Simulation summary

BEEF-vdW predicts that Li2WO6Te (P21/c) has a formation energy of -1.9 eV per atom.
BEEF-vdW gives GdRh (Pm-3m) a net magnetic moment of 3.5 μB per atom. In experiments on GdRh (phase not stated), the saturation moment per atom is 3.3 μB (4.2 K).
DFT (LDA) gives antifluorite Rb2O (Fm-3m) a theoretical least direct gap of 2.43 eV.
MS2 predicts that L12 Cu3Au (Pm-3m) has a formation energy of 0.0 eV per atom. In the lab, Cu3Au (Pm-3m) shows a formation enthalpy of -26.8 kJ/mol, or -0.0694 eV/atom (L12).
r2SCAN+D4 gives LiCaAlF6 (P-31c) a lattice constant a of 4.974 Å and a lattice constant c of 9.626 Å. In experiments on it, a = 4.996, c = 9.636 Å (diffraction).
vdW-DF-cx predicts that hexagonal La2O3 has a volume of 16 Å³ per atom. Experiment gives La2O3 (Ia-3) a volume of 18.62 Å³/atom (diffraction).
r2SCAN+D3 gives AlTi3C2 (P63/mmc) a bulk modulus of 175 GPa. In experiments on it, the bulk modulus is 165 GPa (295 K).
RPBE predicts that L21 AlTaNi2 has a lattice constant a of 6.028 Å. When it is measured, a = 5.96 Å.
HSE06+D3 gives GaTi2 (P63/mmc) a volume of 15 Å³ per atom. Experimentally, GaTi2 (P63/mmc) has a volume of 16.15 Å³/atom (diffraction).
optB88-vdW predicts that NbCuK2S4 (Fddd) has a theoretical least direct gap of 2.14 eV.
G0W0 from HSE06 predicts that In4Ba5Te4S7 (Imm2) (on the r2SCAN+rVV10 structure) has a theoretical least direct gap of 2.69 eV. In experiments on it, the band gap is 2.13 eV (optical absorption edge).
optB86b-vdW gives Cd4As2I3 (Pa-3) a theoretical band gap of 1.3 eV.
MS2 predicts that β-GaS (P63/mmc) has a lattice constant a of 3.581 Å and a lattice constant c of 16.712 Å. In experiments on it, a = 3.586 Å (GaS type).
r2SCAN+D4 predicts that MgCu2-type Pt2Nd has a lattice constant a of 7.735 Å. Measurements on it find a = 7.694 Å (C15 Cu2Mg type).
r2SCANh gives scheelite ZrGeO4 a volume of 10 Å³ per atom. In the lab, it shows a volume of 10.41 Å³/atom (diffraction).
G0W0 from r2SCAN gives ZnCaOS (P63mc) (on the r2SCAN structure) a theoretical band gap of 4.6 eV. Experimentally, it has a band gap of 4.27 eV (powder, diffuse reflectance).